DFT results

With LAK, we obtain for Sr2BO3Br (space group P321, No. 150) an average volume per atom of 22.6 Å^3/atom.
With HSE06+D3, we obtain for C12H6N2O2S (space group P2_1/c, No. 14) (2 GPa) an average volume per atom of 9.8 Å^3/atom. Measurements on C12H6N2O2S (P21/c) at ambient pressure find a volume of 10.99 Å³/atom (120 K, diffraction).
With rVV10, we obtain for Ni2CuTe6 (space group C2/m, No. 12) an average volume per atom of 24.3 Å^3/atom.
Calculations on NbZr3Se5Te3 (space group P3m1, No. 156) with rVV10 yield an average volume per atom of 27.3 Å^3/atom.
With GGA-PBEsol, we obtain for Hf2VSn (space group P4/mmm, No. 123) an average volume per atom of 19.0 Å^3/atom.
Calculations on C11H7N (space group P2_1, No. 4) with r²SCAN+D4 (remark: doubtful: the cell isn't fully relaxed) yield an average volume per atom of 10.0 Å^3/atom. In experiments on it, the volume is 10.20 Å³/atom (100 K, diffraction).
With TPSS, we obtain for Hf2TaGe2 (space group P4/mbm, No. 127) an average volume per atom of 17.8 Å^3/atom.
Calculations on SrCaIrAuIn4 (space group P1, No. 1) ((001) in-plane biaxial strain of +2%) with PET-MAD-S 1.6 (machine-learned potential) yield an average volume per atom of 24.2 Å^3/atom.
Calculations on B2CO (space group I-42d, No. 122) with SevenNet-0 (machine-learned potential) yield an average volume per atom of 6.4 Å^3/atom.
With GGA-PBEsol, we obtain for BaPbAl4Se4Te4 (space group C222, No. 21) an average volume per atom of 30.0 Å^3/atom.
With r²SCAN+D3(BJ), we obtain for Na2Se5 (space group C2/m, No. 12) an average volume per atom of 24.4 Å^3/atom.
With HSE, we obtain for ordered HgBe2S1.5Se1.5 (space group P3m1, No. 156) an average volume per atom of 19.2 Å^3/atom.
With PET-OMat-S (machine-learned potential), we obtain for Sr3RuO6 (space group C2/m, No. 12) ([100] axis strained uniaxially by -1.5%) an average volume per atom of 14.9 Å^3/atom.
Calculations on Mg2FePN4 (space group Fmm2, No. 42) with MACE-MPA-0 (machine-learned potential) yield an average volume per atom of 11.4 Å^3/atom.
With MACE-MPA-0 (machine-learned potential), we obtain for MgGeAs2 (space group I-42d) (at 1 GPa) an average volume per atom of 25.2 Å^3/atom.
Calculations on CO2 phase III (4 GPa) with r²SCAN+D3(BJ) yield an average volume per atom of 11.4 Å^3/atom. When CO2 (Pa-3) at ambient pressure is measured, the volume is 14.82 Å³/atom (150 K, diffraction).